Calculated properties

With G0W0@r²SCAN (with r²SCAN's spin-orbit coupling added), we obtain for Y2(CO3)2(SO4) in Fdd2 a theoretical lowest direct energy gap at the G0W0 level including spin–orbit interaction of 8.80 eV and a theoretical offset of the smallest direct gap above the band gap in G0W0 with SOC of 0.09 eV.
With r2SCAN meta-GGA, we obtain for ZrNbMo4 in P4/mmm a volumetric mass density of 9.27 g/cc, a decomposition energy (negative if stable) of 46 meV per atom, an atomisation energy per atom of 5.85 eV per atom and a DOS at E_F of 0.52 per eV per atom.
Calculations on Rb4Zr3Se14 in C2/c with r²SCAN+rVV10 yield a theoretical bandgap of 1.7 eV.
Calculations on NaSbBr2F2 in P-1 (gap: HSE06, wavelength: 589, thickness: 500) with r²SCAN with independent particles and HSE06's gap, at 589 nm yield a refractive index at 589 nm (for photon energies below the direct gap) of 2.04 and a birefringence at 589 nm (if below the direct band gap) of 0.510.
With G0W0@r²SCAN, we obtain for Ge2P2S6 in P21/c (start: r²SCAN) a minimum direct band gap E_g (G0W0 on r2SCAN) of 3.44 eV and a ΔE_g (direct minus fundamental, G0W0 from r²SCAN) of 0.21 eV.
With HSE06 hybrid DFT, we obtain for NaSbB6O12 in P-3 a theoretical smallest direct gap of 6.77 eV.
Calculations on CaZn2Al2 in I4/mmm with DFT (PBEsol) yield a logarithmically averaged phonon energy ħω_log of 18.6 meV and a product λ⟨ω²⟩ of EPC constant and mean square phonon frequency of 163 meV².
Calculations on Sc(CN2)F in Pmmm with HSE06 hybrid DFT (remark: without LO-TO splitting) yield a highest optical phonon frequency at Γ of 2114 cm-1.
With r²SCAN+rVV10, we obtain for RbAu in Cmcm a net spin moment of 0.0 μB/atom.
With HSE06 hybrid DFT, we obtain for TlCuHgI4 in I-4 a theoretical smallest direct gap of 2.33 eV, a volumetric mass density of 5.61 g/cc and a decomposition energy (negative if stable) of 22 meV per atom.
With r²SCAN+rVV10, we obtain for Sr3Tl2I2 in I4/mmm a volume of 35 Å³ per atom.
With a learned potential, harmonic, on a structure that the potential relaxed and DFT didn't, we obtain for RbSrAs in R-3m (element: Sr) a frequency of the softest zone-centre optic mode with a machine-learning interatomic potential (negative when imaginary) of 59 cm-1, a highest Γ-point phonon frequency without LO-TO splitting (machine-learning potential) of 150 cm-1, a lowest cell-doubling zone-boundary phonon frequency (MLIP, imaginary modes shown as negative) of 27 cm-1, a wavenumber of the largest imaginary mode from a machine-learned force field (written as negative, 0 if absent) of 0 cm-1, an upper limit of the phonon spectrum predicted by an ML potential of 173 cm-1 and a first moment of the normalised phonon DOS from a machine-learned potential of 99 cm-1.
With HSE06 hybrid DFT, we obtain for Na3V5O14 in P31m a theoretical bandgap of 3.6 eV.
With r²SCAN+rVV10, we obtain for Y3O4Br in Cmcm a theoretical bandgap of 4.9 eV.
Calculations on CaTi2N3 in Immm with r2SCAN meta-GGA yield a volume of 12 Å³ per atom.
With r2SCAN meta-GGA, we obtain for Cs2ZrCl6 (cesium hexachlorozirconate) in Fm-3m a volumetric mass density of 3.26 g/cc, a decomposition energy (negative if stable) of -162 meV per atom and an atomisation energy per atom of 3.98 eV per atom. In experiments on it, the density is 3.33 g/cm³ (cubic).
Calculations on Sr3Ga2Se6 in C2/c with r2SCAN meta-GGA yield an optical dielectric constant calculated with r2SCAN of 5.53.
With r²SCAN+D4, we obtain for BiCO2I3 in P4/mmm a net spin moment of 0.0 μB/atom.
With r2SCAN meta-GGA, we obtain for Na2Ag2Sn in P-3m1 a volume of 25 Å³ per atom.
With HSE06 hybrid DFT, we obtain for CsBiOSe in Cmc21 a volume of 31 Å³ per atom.
Calculations on SrIn4 in C2/m with r2SCAN meta-GGA yield a volume of 29 Å³ per atom.
With r²SCAN+rVV10, we obtain for NaLaHgSe3 in R3m a volumetric mass density of 5.82 g/cc, a decomposition energy (negative if stable) of 48 meV per atom and an atomisation energy per atom of 3.75 eV per atom.
Calculations on AgBe2AlS4 in R3m with DFT (PBEsol) yield a net spin moment of 0.0 μB/atom.
With HSE06 hybrid DFT, we obtain for Cs3Bi2Cl9 (cesium nonachlorodibismuthate) in P-3m1 a theoretical smallest direct gap of 3.84 eV. Experiment gives Cs3Bi2Cl9 (Pnma) a smallest direct gap of 4.42 eV (295 K, continuum onset).
With the Bethe-Salpeter equation (on r²SCAN's bands, from G0W0's gap), we obtain for Be(OH)F in Pna21 (gap: G0W0) a theoretical excitation energy of the lowest bright exciton (using the G0W0 quasiparticle gap) of 9.90 eV.
With PBEsol+DMFT at 600 K, we obtain for TaNb2O3 in P4/mmm (double counting: following, kelvin: 600) a magnetic-ion contribution to the states at the poorer edge of the DMFT gap (0 if there is no gap or a wide band sets it) of 0.0 %.
With HSE06 hybrid DFT, we obtain for LiPN2 in I-42d a theoretical smallest direct gap of 6.04 eV.
With r2SCAN meta-GGA, we obtain for 1T-Nb2CS2 a volume of 17 Å³ per atom. As measured, Nb2CS2 (P-3m1) has a volume of 15.82 Å³/atom (diffraction).
Calculations on rock-salt lithium chloride in Fm-3m with r²SCAN, of the electrons alone, at long wavelengths yield a linear birefringence of 0.000 and a real part of the refractive index of 1.690. Experiment gives it a refractive index of 1.662 (at 589 nm, 298 K).
With r²SCAN+D4, we obtain for trirutile LiNbWO6 a theoretical bandgap of 2.9 eV.
With r²SCAN, of the electrons alone, at long wavelengths, we obtain for Na5LuW4O16 in I41/a a real part of the refractive index of 1.748 and a linear birefringence of 0.017.
Calculations on SrNiCuSi in R3m with r2SCAN meta-GGA yield a net spin moment of 0.0 μB/atom.